[PET-OMat-S (machine-learned potential)] Ru3Ga2Sb2 (C2/m) (remark: without LO-TO splitting): top optical phonon = 239 cm⁻¹
[DFT-LDA] CsMn2P2 (I4/mmm) (remark: doubtful: the run may have ended in a false, metastable or unconverged electronic or spin state; without LO-TO splitting): top optical phonon = 402 cm⁻¹
[DFT (PBE)] Sb2Se2Te, freestanding sheet, +4.5% equibiaxial in-plane strain (remark: without LO-TO splitting): top optical phonon = 170 cm⁻¹
[GFN1-xTB (tight binding)] ordered Si0.625Ge0.375 (P-43m), external pressure of 0.5 GPa (remark: without LO-TO splitting): top optical phonon = 417 cm⁻¹
[GFN1-xTB (tight binding)] B3P2As (I-4m2), +1% [100] uniaxial strain (remark: without LO-TO splitting): top optical phonon = 759 cm⁻¹
[PET-OMat-S (machine-learned potential)] W2C (Pbcn), +1.6% uniaxial strain along [001], other dimensions held (remark: without LO-TO splitting): top optical phonon = 692 cm⁻¹
[DFT (PBEsol)] NiCu3 (Pm-3m) (remark: without LO-TO splitting): top optical phonon = 276 cm⁻¹
[EAM (force field)] FeCoPdAu (Pmmm) (remark: without LO-TO splitting): top optical phonon = 229 cm⁻¹
[PET-OMat-S (machine-learned potential)] Ga4N3P (Amm2) (remark: without LO-TO splitting): top optical phonon = 572 cm⁻¹
[MACE-MPA-0 (machine-learned potential)] Mn6AgNi (P4/mmm) (remark: without LO-TO splitting): top optical phonon = 239 cm⁻¹
[SevenNet-0 (machine-learned potential)] BZO (I4/mcm) (remark: without LO-TO splitting): top optical phonon = 777 cm⁻¹ [experiment: BaZrO3 (cubic perovskite, Pm-3m): highest zone-centre phonon 516 cm⁻¹ (single crystal, infrared reflectivity with Kramers-Kronig analysis)]
[MEAM (force field)] L12-ordered Fe3Pt, external pressure of 9 GPa (remark: without LO-TO splitting): top optical phonon = 255 cm⁻¹
[DFT (PBEsol)] L12 Ni3Mn (remark: without LO-TO splitting): top optical phonon = 299 cm⁻¹
[PBEsol+D3] SrPbPBr, sheet (remark: without LO-TO splitting): top optical phonon = 283 cm⁻¹
[r2SCAN+rVV10] ordered CdSe0.5Te0.5 (R3m), biaxial ε∥ = +2%, (0001) plane (remark: without LO-TO splitting): top optical phonon = 175 cm⁻¹
[DFT (r2SCAN)] orthorhombic barium iodide (remark: without LO-TO splitting): top optical phonon = 104 cm⁻¹
[PET-OMAD-S (machine-learned potential)] delafossite copper indium oxide (R-3m), biaxial ε∥ = +1.5%, (11-20) plane (remark: without LO-TO splitting): top optical phonon = 625 cm⁻¹ [experiment: unstrained CuInO2 (3-layer polytype, R-3m): highest zone-centre phonon 678 cm⁻¹ (powder, Raman)]
[DFT (PBE)] AlGa5Se6, sheet, -0.75% biaxial strain in its plane (remark: without LO-TO splitting): top optical phonon = 383 cm⁻¹
[PET-OMAD-S (machine-learned potential)] LaAg (Pm-3m) (remark: without LO-TO splitting): top optical phonon = 99 cm⁻¹
[SevenNet-0 (machine-learned potential)] Sn2TiSiO8 (Cmm2) (remark: without LO-TO splitting): top optical phonon = 775 cm⁻¹
[DFT (PBEsol)] low cristobalite (silicon dioxide) (remark: without LO-TO splitting): top optical phonon = 1184 cm⁻¹ [experiment: highest zone-centre phonon 1196 cm⁻¹ (powder, infrared spectroscopy)]
[DFT (PBE)] ordered Zr0.5Ti0.5O2 (I-4m2) (remark: without LO-TO splitting): top optical phonon = 636 cm⁻¹ [experiment: Zr0.5Ti0.5O2 (alloy, Pbcn): highest zone-centre phonon 799 cm⁻¹ (Raman spectroscopy)]
[DFT (PBEsol)] Ga3AsSb2 (I-4m2), +2.4% [001] uniaxial strain (remark: without LO-TO splitting): top optical phonon = 236 cm⁻¹
[MACE-MPA-0 (machine-learned potential)] AlB2-type ScB2 (P6/mmm), -0.5% uniaxial strain along [1-100] (remark: without LO-TO splitting): top optical phonon = 742 cm⁻¹